First-principles data

spinel CdIn₂O₄ [Fd-3m] by HSE06 => calculated electronic band gap 2.54 eV
cubic ZrPtGe [F-43m], -3% biaxial strain in the (001) plane by HSE06 => calculated electronic band gap 1.47 eV
AgInI4 [I-4], at 3 GPa by LDA (VWN) => calculated electronic band gap 1.48 eV
trigonal HfTi₂S₂Se₄ [P3m1] by SCAN+rVV10 => calculated electronic band gap 0.00 eV
tetragonal La₂BiO₂ [I4/mmm] by r²SCAN+D3(BJ) => calculated electronic band gap 0.00 eV
cubic ordered Mg₀.₇₅Cd₀.₂₅Te [P-43m] by WC => calculated electronic band gap 1.73 eV; vs observed: Mg0.75Cd0.25Te (alloy, F-43m): band gap = 2.8 eV (film)
hexagonal NaLuO₂ [P6₃/mmc] by B3LYP => calculated electronic band gap 5.69 eV
Ti6Si2P [P-62m], on the lattice of Ti6Ga2P by HISS => calculated electronic band gap 0.00 eV
trigonal AuCuAg [P3m1] by HSEsol => calculated electronic band gap 0.00 eV
orthorhombic SnO [Pmn2₁] by HSE06 => calculated electronic band gap 2.08 eV; vs observed: SnO (P4/nmm): band gap = 0.7 eV (indirect, optical absorption)
monoclinic La₂Rh₂Ag [P2/m], +2.4% biaxial strain in the (001) plane, other dimensions held by HSE12s => calculated electronic band gap 0.00 eV
orthorhombic Ba₂ScAlO₅ [Imma] by SCAN0 => calculated electronic band gap 5.70 eV